zinc-blende beryllium telluride, under biaxial strain of +1.2% in the (110) plane by PET-OMAD-S (machine-learned potential) -> volume 22.5 Å³/atom
Na4Fr4Te3Se in I4mm, no. 107, +2% [110] uniaxial strain by HISS -> calculated smallest direct gap 2.786 eV, energy relative to the unstrained cell 1.116 meV/atom, uniaxial stress, positive in tension 0.453 GPa
Zn4PdCu2 in I4/mmm, no. 139 by HSE06 hybrid DFT -> lowest optical phonon at the zone centre (negative if imaginary) 43.06 cm⁻¹
CaAg2Te2 in P-3m1 by r2SCAN meta-GGA -> volume 27.6 Å³/atom
chalcopyrite zinc silicon nitride by r²SCAN+D3(BJ) -> mean electronic relative permittivity 4.848, long-wavelength refractive index (mean over directions) 2.202, birefringence (extraordinary less ordinary index) -0.032; vs measured: ZnSiN2 (Pna21): refractive index = 2.179 (film, at 676.4 nm, in the basal plane, TE min guided mode, assumed to be n_x)
ZnMgO2 in P4/nmm, no. 129, at p = 1.5 GPa by revPBE0 -> calculated band gap 4.64 eV; vs measured: ZnMgO2 (alloy, P63mc): band gap = 4.5 eV (film)
Sr3CaGa2 in P4/mmm by DFT-LDA -> energy of formation -0.26 eV/atom
wurtzite cadmium sulfide, +2% [0001] uniaxial strain by DFT (PBEsol) -> lowest optical phonon at the zone centre (negative if imaginary) 43.02 cm⁻¹
SnFe5 in Cmmm, no. 65 by HSE06 hybrid DFT -> net moment 2.42 μB/atom
PdIr in P-6m2, no. 187 by DFT (PBEsol) -> elastic constant C13 207.6 GPa, elastic constant C33 427.0 GPa, elastic constant C44 57.19 GPa, Poisson's ratio (Hill average) 0.364, longitudinal speed of sound in a polycrystal 4.859 km/s, transverse speed of sound in a polycrystal 2.246 km/s
MnCo in Pm-3m, no. 221 by DFT (PBEsol) -> volume 11.1 Å³/atom
Pb4Cr in Im-3m, no. 229 by HISS (remark: not the ground state) -> volume 30.2 Å³/atom